indium aluminum antimonide (InAl3Sb4) [P-43m]; mBEEF; theoretical band gap E_g 1.18 eV
Ta-V-Ni compound TaVNi6 [Cmmm], uniaxially strained by +3% along [100], zero transverse strain; HISS; theoretical band gap E_g 0.00 eV
titanium platinum germanide (TiPtGe) [P-62m]; GGA-PBEsol; enthalpy of formation -0.81 eV/atom
Na3SbTe3 [R3m]; GGA-PBEsol; minimum optical phonon frequency ω_min at the Γ point (imaginary modes negative) 37.98 cm⁻¹
cubic spinel CdV2O4; GGA-PBEsol (remark: not the ground state); minimum optical phonon frequency ω_min at the Γ point (imaginary modes negative) -124.4 cm⁻¹
CaSiTeO6 [P-6c2]; MACE-MPA-0 (machine-learned potential) (remark: without LO-TO splitting); highest phonon wavenumber at q = 0 (without LO–TO splitting) 754 cm⁻¹
Lu4Se5S [Pm]; PET-MAD-S 1.6 (machine-learned potential); minimum optical phonon frequency ω_min at the Γ point (imaginary modes negative) 46.38 cm⁻¹
magnesium thallium bismuth chloride (MgTlBiCl6) [P312], +1.2% biaxial strain parallel to (11-20); r²SCAN; minimum optical phonon frequency ω_min at the Γ point (imaginary modes negative) 29.19 cm⁻¹; ε_∞ (isotropic average) 3.239; directionally averaged long-wavelength refractive index 1.800
thallium(I) hexafluoroantimonate [R-3m], strained +1.5% in shear between [1-100] and [11-20]; r²SCAN; average nearest-neighbor distance 2.035 Å; minimum first-shell coordination distance d_min of Tl 2.989 Å; d_max from Tl to its first coordination shell 3.145 Å
Mg4MnSe2Te3 [Imm2]; GGA-PBEsol (remark: not the ground state; without LO-TO splitting); highest phonon wavenumber at q = 0 (without LO–TO splitting) 297 cm⁻¹
Hf3ZrTi2Au3Cu3 [Cmm2]; HISS; N(E) within ~0.4 eV of E_F 0.401 states/eV per atom
magnesium cadmium tin sulfide (MgCdSnS3) [P3m1]; GGA-PBEsol (remark: without LO-TO splitting); highest phonon wavenumber at q = 0 (without LO–TO splitting) 289 cm⁻¹
In4AlGaP2As4 [Cm], +0.75% biaxial strain parallel to (001); HSE; d_max from As to its first coordination shell 2.663 Å; strain along the (001) plane normal -0.401 %
tetragonal germanium monoarsenide; mBEEF; theoretical band gap E_g 0.00 eV [lab value: GeAs (monoclinic layered, C2/m): band gap = 0.8 eV (single crystal, 77 K, scanning tunnelling spectroscopy)]
L21 TiCo2Ge, +2% equibiaxial strain in (110), other strain components zero; mTASK (remark: doubtful); magnetic moment per atom 0.50 μB per atom [lab value: unstrained TiCo2Ge (L2_1 Heusler, Fm-3m): saturation moment per atom = 0.485 μB (5 K, SQUID magnetometry)]
Au2Al2SSe3 [C2]; GGA-PBEsol; enthalpy of formation -0.50 eV/atom
Pb2SnSTe2 [P3m1], -0.8% biaxial strain in the (0001) plane; LDA; minimum optical phonon frequency ω_min at the Γ point (imaginary modes negative) 23.97 cm⁻¹
lanthanum iron silicide (LaFeSi3) [I4mm]; HSE; V/N 16.7 Å³/atom
ditungsten nitride [P6_3/mmc], -0.8% biaxial strain parallel to (0001); HSE; minimum optical phonon frequency ω_min at the Γ point (imaginary modes negative) 54.72 cm⁻¹
Ba4P2FBr [P2/m]; r²SCAN; mean bond length between the F site and its 6 nearest neighbours 3.283 Å
SrZn2Si2N [Fmmm]; HSE; N(E) within ~0.4 eV of E_F 0.172 states/eV per atom; largest normal-mode wavenumber at the simulation cell's Brillouin-zone center 1050 cm⁻¹
titanium indium boride (Ti3InB4) [Pmmm]; GGA-PBEsol; enthalpy of formation -0.82 eV/atom
Cd5MgS4Se2 [P-3m1]; r²SCAN; minimum optical phonon frequency ω_min at the Γ point (imaginary modes negative) 40.71 cm⁻¹
Ta-Mn-Ru compound TaMn4Ru [F-43m], +1% biaxial strain parallel to (111); MACE-MPA-0 (machine-learned potential) (remark: without LO-TO splitting); highest phonon wavenumber at q = 0 (without LO–TO splitting) 159 cm⁻¹